Simulation summary

When rock-salt NaF (Fm-3m) (at 4 GPa) is calculated with DFT (r2SCAN), the mean atomic volume is 11.2 Å³/atom. In experiments on NaF (Fm-3m) at ambient pressure, the volume is 12.44 Å³/atom (303 K, diffraction). We ran DFT (PBE) on cubic ordered Mg0.75Cd0.25F2 (Pm-3m) and found that its ρ is 4.119 g/cc, its average distance from each atom to its closest neighbor is 2.210 Å, its a-axis length is 5.143 Å and its mean distance between the magnesium site and the 8 closest atoms is 2.202 Å.